First-principles data

| Compound | Space group | System | Method | Remark | Theoretical E_gap [eV] | measured |
|---|---|---|---|---|---|---|
| Se4 Ti5 | I4/m, No. 87 | (110) surface, 20.3 Å film | HSE03 | - | 0.00 | - |
| Fe3N2 | Pnma | (001) surface, 16.5 Å film | DFT (PBEsol) | - | 0.00 | - |
| magnesium metastannate | Cmcm, No. 63 | - | DFT (PBEsol) | - | 1.95 | MgSnO3 (phase not stated): optical gap = 3.38 eV (film, direct allowed, spray-deposited from 1:1 Mg:Sn solution, annealed at 500 C, Tauc plot) |
| Hg1 Pd1 | P213, No. 198 | - | hybrid DFT (HSE06) | - | 0.00 | - |
| Ga3 S2 Se1 | Cm, No. 8 | ultrathin sheet, 1 layer | HSE06+D3(BJ) | - | 3.21 | - |
| Cu1 S4 Se4 Zr4 | F-43m, No. 216 | - | r2SCAN+SOC | - | 0.00 | - |
| C1 Cs1 N1 Se1 | Pnma, No. 62 | (100) surface, 4.0 Å film | DFT (PBEsol) | - | 4.01 | - |
| ordered GaP0.6As0.4 | Imm2, No. 44 | (100) surface, 7.8 Å film | DFT-LDA | - | 1.16 | bulk GaP0.6As0.4 (alloy, F-43m): band gap = 2.1 eV (300 K) |
| In1 N1 Zr2 | Cmcm, No. 63 | - | hybrid DFT (HSE06) | - | 0.00 | - |
| Al1 Ga2 Ru3 | - | (010) thin film, about 13 Å thick ({110} on the underlying cubic axes), with In for the outermost Ga | HISS | - | 0.00 | - |
| Ti5Ru6Sb | Immm | - | hybrid DFT (HSE06) | - | 0.00 | - |
| Ru1 Zn4 | I4/m, No. 87 | (110) surface, 17.7 Å film | hybrid DFT (HSE06) | - | 0.00 | - |
| Ba3 Ge1 O9 Si2 | R-3m, No. 166 | - | hybrid DFT (HSE06) | - | 5.40 | - |
| Ti2Rh4Ni2B | I4/mmm | (101) surface, 13.2 Å film | hybrid DFT (HSE06) | - | 0.00 | - |
| B2 La3 N4 | - | (100) thin film, about 7 Å thick | MVS | - | 0.00 | - |
| ZrAuGa | P63mc | (11-20) surface, 8.7 Å film | HSE03 | - | 0.00 | - |
| S2 Sb1 Sc1 | C2/c, No. 15 | - | hybrid DFT (HSE06) | - | 0.00 | - |
| Au1 Cl4 K5 | C2/m, No. 12 | (100) surface, 12.9 Å film | DFT (PBEsol) | - | 2.77 | - |
| ordered In0.5Ga0.5N | - | (100) thin film, about 8 Å thick ({11-20} on the underlying hexagonal axes) | DFT (r2SCAN) | - | 0.93 | - |
| Cl1 Sb1 Se1 | P21/m, No. 11 | ultrathin sheet, 3 layers | rVV10 | - | 0.86 | - |
| In4 Pd1 Pt2 | - | (10-11) thin film, about 7 Å thick (on the ordered crystal's own axes), with Al for the outermost In | hybrid DFT (HSE06) | - | 0.00 | - |
| Nb5 W4 | I4/mmm, No. 139 | - | hybrid DFT (HSE06) | - | 0.00 | - |
| Ba2 La1 O4 Ru1 S2 | I4/mmm, No. 139 | - | HISS | not the ground state | 2.34 | - |
| ordered Ga0.5Al1.5NP | Cm, No. 8 | (010) surface, 6.9 Å film | MS-PBEl | - | 1.95 | - |